Task: estimate the PBE+D3(BJ) result for 3R-gallium(II) selenide (under biaxial strain of +2% in the (0001) plane).
Answer: calculated electronic band gap 0.32 eV
When unstrained GaSe (R3m) is measured, the band gap is 2.0 eV.

Task: estimate the GGA-PBE result for Li$_{2}$Br$_{3}$ [R$\bar{3}$c].
Answer: density of states within about 0.2 eV of the Fermi energy 1.173 states/eV per atom

Task: estimate the PET-OMAD-S+D3(BJ) (machine-learned potential) result for Ga$_{4}$NPAs$_{2}$ [Ama2].
Answer: ΔH$_{f}$ -0.30 eV per atom

Q: What does PBE+U give for Ba$_{3}$V$_{2}$P$_{4}$O$_{18}$ [P$\bar{1}$]?
A: The total magnetic moment per atom is 0.00 μB/atom.

Q: What does GGA-PBEsol give for HfCoNiSi$_{2}$ [I$\bar{4}$m2] (under biaxial strain of +0.75% in the (100) plane)?
A: The total magnetic moment per atom is 0.08 μB/atom.

Task: estimate the PBEsol+D3 result for CdZn$_{2}$Te$_{3}$ [P3m1] ([1$\bar{1}$00] axis strained uniaxially by -1%).
Answer: effective mass of electrons 0.06 m0

Task: estimate the SevenNet-0 (machine-learned potential) result for Ca$_{2}$In$_{2}$O$_{5}$ [Ima2].
Answer: ΔH$_{f}$ -2.17 eV per atom

Task: estimate the LDA result for silver aluminum oxide (AgAlO$_{2}$) [I4mm] (at 8 GPa).
Answer: average volume per atom 12.3 A^3/atom
In the lab, AgAlO2 (P63/mmc) at ambient pressure shows a volume of 11.09 Å³/atom (diffraction).

Task: estimate the PET-MAD-S 1.6 (machine-learned potential) result for LiAgCl2 [R-3m] (-1% uniaxial strain along [0001]).
Answer: average volume per atom 19.3 A^3/atom

Q: What does GGA-PBEsol give for Co$_{5}$Pd$_{2}$ [C2/m] (under biaxial strain of +3% in the (100) plane)?
A: The distance from cobalt to the furthest atom in its first coordination sphere is 2.895 Å and the relative change in the (100) interplanar spacing is -2.219 %.

Q: What does GGA-PBEsol give for Ti2NbMoAl12 [Pmmm] (-1% biaxial strain in the (100) plane)?
A: The distance from titanium to the furthest atom in its first coordination sphere is 2.840 Å and the relative change in the (100) interplanar spacing is 0.646 %.

Q: What does GGA-PBE give for Sc$_{2}$InGa$_{2}$N$_{5}$ [R$\bar{3}$m] (under biaxial strain of +0.75% in the (0001) plane)?
A: The average volume per atom is 11.2 A^3/atom.

Task: estimate the PBE+D3(BJ) result for YNbSe2Te2 [P-6m2].
Answer: ΔH$_{f}$ -0.78 eV per atom

Task: estimate the GGA-PBE result for B$_{3}$As$_{2}$Sb [Imm2] (ordered Imm2 structure).
Answer: average volume per atom 15.4 A^3/atom

Task: estimate the GGA-PBEsol result for AgAuSn [I4/mmm] ([110] axis strained uniaxially by -3%).
Answer: average volume per atom 19.6 A^3/atom

Q: What does GGA-PBEsol give for Zr$_{2}$NiAuIn [Cmmm]?
A: The distance from indium to the furthest atom in its first coordination sphere is 3.375 Å.

Q: What does GGA-PBEsol give for BaSrZr$_{2}$O$_{6}$ [P4/mmm] (under biaxial strain of +3.6% in the (001) plane)?
A: The average volume per atom is 15.2 A^3/atom.

Q: What does rigid-ion Morse (force field) give for brookite (titania) (under biaxial strain of -0.8% in the (010) plane)?
A: The average volume per atom is 10.7 A^3/atom.
As measured, unstrained TiO2 (Pbca) has a volume of 10.72 Å³/atom (diffraction).

Q: What does WC give for CdZnO2 [Cm] (started as Cm (form 1))?
A: The average volume per atom is 13.9 A^3/atom.

Q: What does PW91 give for a sheet of Sb$_{3}$GaSe$_{4}$Te$_{2}$ (remark: doubtful)?
A: The electron affinity is 4.69 eV.

Task: estimate the PBE+D3(BJ) result for CuS2 [Pa-3] (started as Pa-3).
Answer: unit-cell parameter a 5.729 Å, theoretical density 4.510 g/cm3, average nearest-neighbour interatomic distance 2.158 Å and smallest separation between any copper atom and another atom 2.425 Å
As measured, it has a = 5.79 Å (pyrite, synthesized under high pressure) and a density of 4.24 g/cm³ (pyrite type).

Task: estimate the AM05 result for Lu2YSc3O9 [P3m1].
Answer: effective mass of electrons 1.40 m0

Q: What does RPBE give for CdSnO$_{2}$ [P4/mmm]?
A: The average volume per atom is 15.7 A^3/atom.

Q: What does LDA give for TiNiAl$_{2}$ [Fm$\bar{3}$m] (remark: doubtful)?
A: The average volume per atom is 13.3 A^3/atom.

Task: estimate the rSCAN result for rock-salt lithium chloride (under biaxial strain of +1.6% in the (110) plane).
Answer: average volume per atom 17.1 A^3/atom
Measurements on unstrained LiCl (Fm-3m) find a volume of 17.00 Å³/atom (diffraction).

Q: What does GGA-PBE give for Cu$_{2}$SnP$_{2}$Cl$_{2}$ [Fmm2]?
A: The density of states within about 0.2 eV of the Fermi energy is 0.335 states/eV per atom.

Task: estimate the GGA-PBE result for Li2CO3 [P63/mcm].
Answer: average volume per atom 8.4 A^3/atom
Experimentally, Li2CO3 (C2/c) has a volume of 9.73 Å³/atom (diffraction).

Task: estimate the GGA-PBE result for Hf$_{2}$Ge$_{2}$PI [P4mm] (remark: doubtful).
Answer: density of states within about 0.2 eV of the Fermi energy 0.157 states/eV per atom

Q: What does PET-OMAD-S (machine-learned potential) give for anatase-type stannic oxide [I4$_{1}$/amd] (under biaxial strain of -1.5% in the (100) plane)?
A: The strain energy per atom is 6.070 meV atom⁻¹ and the mean in-plane stress σ$_{∥}$ (positive = tensile) is -4.880 GPa.

Q: What does PET-OMat-S (machine-learned potential) give for LiSbS2 [Pmmm] (remark: without LO-TO splitting)?
A: The highest Γ-point phonon frequency is 360 cm-1.

Task: estimate the GFN1-xTB (tight binding) result for GaAl$_{4}$P$_{5}$ [R3m] (under biaxial strain of +3% in the (0001) plane).
Answer: average volume per atom 22.6 A^3/atom

Q: What does MACE-MPA-0 (machine-learned potential) give for TaNbSe5 [Cm] (-1.5% uniaxial strain along [001])?
A: The average volume per atom is 33.6 A^3/atom.